Within DFT (PBE), Zr2Co21B6 (Fm-3m) is found to have a net magnetization of 0.69 μB/atom.
Ru3Ni (Immm) was studied in DFT (PBEsol), where its a-axis lattice constant equals 2.749 Å, its cell length b equals 4.244 Å, its c lattice constant equals 8.785 Å, its calculated density equals 11.73 g/cm^3, its mean nearest-neighbour (NN) spacing equals 2.438 Å and its d_min(Ni–first shell) equals 2.407 Å.
Pt4Pd2GeSi2 (#71) was studied in DFT (r2SCAN), where its near-Fermi-level density of states (DOS, window half-width ≈ 0.2 eV) equals 0.277 states/eV per atom.
SiGe2 (#156) was studied in DFT (PBEsol), where its calculated density equals 4.407 g/cm^3, its mean nearest-neighbour (NN) spacing equals 2.403 Å, its a-axis lattice constant equals 3.949 Å, its c lattice constant equals 19.34 Å and its mean bond length between the Si site and its 4 nearest neighbours equals 2.397 Å.
TaNbWC3 (#156) was studied in PET-OMAD-S (machine-learned potential), where its bulk modulus B0 equals 311 GPa.
Na2VNbO6 (Fm-3m) was studied in GLLB-SC, where its computed bandgap equals 1.87 eV.
Within DFT (PBE), La3Ir8Ag (#160) ((0001)-plane biaxial strain: -0.75%) is found to have a near-Fermi-level density of states (DOS, window half-width ≈ 0.4 eV) of 0.749 states/eV per atom.
Within vdW-DF-cx, ordered Sc0.4In0.2Al0.4N (#160) (R3m ordered phase, 12% dissimilar pairs) is found to have a computed bandgap of 1.21 eV.
Within DFT (r2SCAN), Pb2BiTaO6 (#148) is found to have a volume of 15.1 Å^3/atom.
Within DFT (r2SCAN), diamond cubic Si (#227) (remark: without LO-TO splitting) is found to have a maximum zone-center phonon frequency (no LO-TO splitting) of 518 cm⁻¹. When Si (Fd-3m) is measured, the highest zone-centre phonon is 520 cm⁻¹ (diamond cubic, single crystal, micro-Raman).
InB2N2Sb (#8) (P = 6 GPa) was studied in PET-MAD-S 1.6 (machine-learned potential) (remark: doubtful: it relaxed to a cell whose proportions differ from the given one's by over 8%), where its volume equals 14.4 Å^3/atom.
Within PET-OMat-S (machine-learned potential), HfVN2 (#174) is found to have a bulk modulus B0 of 247 GPa.
Within DFT (PBEsol), hexagonal close-packed Li is found to have a calculated density of 0.569 g/cm^3, a mean nearest-neighbour (NN) spacing of 3.034 Å, an a-axis lattice constant of 3.034 Å, a c lattice constant of 5.079 Å and a shortest Li–X distance (X any atom) of 3.034 Å. Measurements on Li (P63/mmc) find a density of 0.544 g/cm³ (hcp, 78 K, X-ray diffraction) and a = 3.11 Å (hcp, low-temperature allotrope).
Within DFT (LDA), IrCuAl2 (#65) is found to have a heat of formation of -0.44 eV per atom.
Within hybrid DFT (HSE06), rock-salt LaN is found to have a computed direct gap Eg,dir of 0.807 eV.
CsTlCl3 (#225) (uniaxially strained by -1% along [110]) was studied in rSCAN, where its E_strained − E_unstrained equals 0.149 meV per atom and its stress along the uniaxial loading direction (positive for tension) equals -0.104 GPa.